GGA-PBEsol predicts that a (100)-oriented tetragonal Ti2Pd2Ag surface [P4/mbm, No. 127] (14.8 Å film) has a computed VBM–CBM gap of 0.00 eV.

r²SCAN gives orthorhombic NbRh3Co3Al [Amm2, No. 38] a computed VBM–CBM gap of 0.00 eV.

HISS+SOC predicts that a (100)-oriented orthorhombic LuAu3 surface [Pmmn, No. 59] (9.8 Å film) has a computed VBM–CBM gap of 0.00 eV.

N12 gives tetragonal Mn4Fe3CoAl4 [I4mm, No. 107] a computed VBM–CBM gap of 0.00 eV.

HSE predicts that a (010)-oriented monoclinic SrSbO2Cl surface [P21/m, No. 11] (8.3 Å film) has a computed VBM–CBM gap of 4.24 eV.

r²SCAN gives tetragonal Nb3O2N [P4/mmm, No. 123] a computed VBM–CBM gap of 0.00 eV.

HSE gives Au2SnBi [P-6m2] a computed VBM–CBM gap of 0.00 eV.

HSEsol gives BaMgCdPAs [Cmc21] a computed VBM–CBM gap of 0.75 eV.

HSE predicts that orthorhombic YbAgIn2 [Cmcm, No. 63] has a computed VBM–CBM gap of 0.00 eV.

GGA-PBEsol predicts that a (0001)-oriented rhombohedral holmium oxide fluoride surface (12.5 Å film) (remark: doubtful: the run may have ended in a false, metastable or unconverged electronic or spin state) has a computed VBM–CBM gap of 0.51 eV.

HISS predicts that a (100)-oriented monoclinic Sr2Ag2Ga surface [C2/c, No. 15] (10.0 Å film) has a computed VBM–CBM gap of 0.00 eV.

GGA-PBEsol gives a (110) surface slab of Ti4AlSb (about 10 Å thick (on the ordered crystal's own axes)) a computed VBM–CBM gap of 0.00 eV.

HSE gives the (010) surface of Au5Ag4In2 [Pbam] (9.3 Å film) a computed VBM–CBM gap of 0.00 eV.

HSE predicts that rhombohedral CdIn4Sb4S [R3m, No. 160] has a computed VBM–CBM gap of 0.26 eV.

HSE predicts that tetragonal Ti3Pt5 [P4/mmm, No. 123] has a computed VBM–CBM gap of 0.00 eV.

LDA gives a (100)-oriented tetragonal CaNi4Sb2 surface [P42/mnm, No. 136] (3.8 Å film) a computed VBM–CBM gap of 0.00 eV.

r²SCAN predicts that a (001)-oriented orthorhombic Pd8Ga2Ge surface [Immm, No. 71] (11.4 Å film) has a computed VBM–CBM gap of 0.00 eV.

HSE gives beta-cristobalite-type germanium oxide [I-42d, No. 122] a computed VBM–CBM gap of 5.86 eV. When GeO2 (rutile, P42/mnm) is measured, the band gap is 4.68 eV (10 K, optical absorption).

HSE gives a (100) film of TaGeSb (about 7 Å thick (on the ordered crystal's own axes), with Zr for the outermost Ta) a computed VBM–CBM gap of 0.00 eV.

HSE12s gives a (001)-oriented monoclinic Ag2CuIn4 surface [C2/m, No. 12] (5.4 Å film) a computed VBM–CBM gap of 0.00 eV.

HISS+SOC gives a (110)-oriented tetragonal GaAlSb2 surface [I-42d, No. 122] (4.3 Å film) a computed VBM–CBM gap of 1.96 eV.

HSE predicts that a (100)-oriented tetragonal MgY2Ga2 surface [P4/mbm, No. 127] (11.0 Å film) has a computed VBM–CBM gap of 0.00 eV.

HISS gives a (100)-oriented tetragonal Ni3GeSe4 surface [I-42m, No. 121] (13.4 Å film) a computed VBM–CBM gap of 0.00 eV.

SCAN+rVV10 gives VAlO3 [P21/m] (remark: not the ground state) a computed VBM–CBM gap of 1.22 eV.